Simulation summary

1. BiMnSrF (space group P4/nmm, #129): r2SCAN shear modulus 26 GPa, Young's modulus 66 GPa
2. ErVO4 (space group I41/amd): HSE06 density 6.04 g/cm³, energy above competing phases -134 meV/atom
3. alpha-GeSe (space group Pnma): r²SCAN+D4 bulk modulus 26 GPa; vs observed: bulk modulus 37.9 GPa
4. B1 HfC: G0W0 from r²SCAN lifetime of electrons at 2 eV by G0W0 16.7 fs, inelastic mean free path of electrons at 2 eV by G0W0 18.0 nm, inelastic mean free path of electrons at 5 eV by G0W0 4.1 nm, lifetime of holes at 2 eV by G0W0 14.4 fs, inelastic mean free path of holes at 2 eV by G0W0 8.1 nm
5. Cr3Si-type SnMo3: the Boltzmann equation for a metal (r²SCAN, scaled by Ziman's formula, with PBEsol's spin-orbit correction) phonon-limited resistivity at 77 K by Ziman's formula in r2SCAN, with any correction for spin-orbit coupling 2.38 μΩ cm
6. GdCu6O8I (space group Fm-3m): r²SCAN+U (remark: without scattering by electrons or spins; metallic, and in good metals electrons carry most of the heat; the lattice part leaves out scattering by electrons, so may be too high) lattice thermal conductivity along a at 300 K by the Boltzmann equation in r2SCAN+U 11.24 W/(m K), lattice thermal conductivity along b at 300 K by the Boltzmann equation in r2SCAN+U 11.24 W/(m K), lattice thermal conductivity along c at 300 K by the Boltzmann equation in r2SCAN+U 11.24 W/(m K), lattice thermal conductivity in its best direction at 300 K by the Boltzmann equation in r2SCAN+U 11.24 W/(m K), mean lattice thermal conductivity with one isotope of each element at 300 K by the Boltzmann equation in r2SCAN+U 11.39 W/(m K)
7. (114) Al2BeS4 surface (space group I-42m, #121): r2SCAN surface energy 0.70 J/m²
8. (001) Al4Co2Mn surface (space group P4/mmm, #123): r2SCAN work function 4.05 eV